Calculated properties

| Formula | Space group | System | Theory | Remark | Result | measured |
|---|---|---|---|---|---|---|
| Bi<sub>2</sub>OSeCl<sub>2</sub> | P-4m2 | - | PBEsol | without LO-TO splitting | top zone-centre optical mode 249 cm^-1 | - |
| Mg<sub>2</sub>CuZnO<sub>4</sub> | P4mm | same cell size and shape as Mg<sub>2</sub>CdZnO<sub>4</sub> | PBE | - | density of electronic states g(E) within roughly 0.2 eV on either side of the Fermi level 0.237 states/eV per atom; spin polarisation in the vicinity of the Fermi level -51.93 %; largest local spin magnetic moment μ<sub>spin</sub> 0.466 Bohr magnetons | - |
| Mg<sub>4</sub>Ta<sub>2</sub>S<sub>9</sub> | P-3c1 | - | PBEsol | - | lowest zone-center optical phonon frequency (negative if imaginary) 35.28 cm^-1 | - |
| Ge<sub>2</sub>V<sub>2</sub>Te<sub>5</sub> | P-3m1 | - | rev-vdW-DF2 | - | formation energy per atom -0.10 eV/atom | - |
| Rh | Fd-3m | - | LDA | doubtful | volume 14.1 A^3/atom | Rh (Fm-3m): volume = 13.75 Å³/atom (diffraction) |
| Ti3V3Al2C4 | P3m1 | - | PBE | - | density of electronic states g(E) within roughly 0.4 eV on either side of the Fermi level 0.445 states/eV per atom | - |
| gamma-TiCu | - | - | r2SCAN+rVV10 | - | density of electronic states g(E) within roughly 0.2 eV on either side of the Fermi level 0.566 states/eV per atom; average v<sub>F</sub> 4.045 10⁵ m/s | - |
| ordered Ta<sub>0.5</sub>Nb<sub>0.5</sub>MoAl<sub>6</sub> | Pmmm | -1.5% biaxial strain parallel to (001) | PET-OMat-S (machine-learned potential) | - | strain energy per atom 6.260 meV per atom; mean biaxial stress (tension positive) -4.467 GPa | - |
| GaSb2P3 | I-4m2 | - | PBE | - | density ρ 4.337 g/cm^3; mean nearest-neighbour distance 2.538 Å; unit-cell edge length a 3.890 Å; c-axis lattice parameter 20.56 Å; mean Sb-site bond distance (CN = 4) 2.705 Å | - |
| HfMoN<sub>2</sub> | C2/m | - | PET-OMAD-S (machine-learned potential) | - | lowest zone-center optical phonon frequency (negative if imaginary) 94.15 cm^-1 | - |
| BiAlO3 | R3m | - | HSE06@PBE | - | calculated energy gap 4.00 eV | - |
| LiFeAl<sub>10</sub>O<sub>17</sub> | R3m | - | PBE+U | - | unit-cell edge length a 5.665 Å; c-axis lattice parameter 35.26 Å | - |
| 1T-HfSe<sub>2</sub> | P-3m1 | - | LDA | - | calculated energy gap 0.16 eV | band gap = 1.1 eV |
| B1 HfN | - | - | SCAN | - | bulk modulus K 293 GPa | bulk modulus = 306 GPa (rock salt, from single-crystal elastic constants) |
| ordered Hf<sub>0.5</sub>Ti<sub>0.5</sub>O<sub>2</sub> | P2<sub>1</sub>/c | - | PBEsol | - | relative total energy (P-4m2 phase taken as zero) -69.95 meV per atom | - |
| cubic perovskite SrZrO<sub>3</sub> | - | - | r2SCAN | - | calculated direct gap E<sub>g</sub>,dir 4.272 eV | - |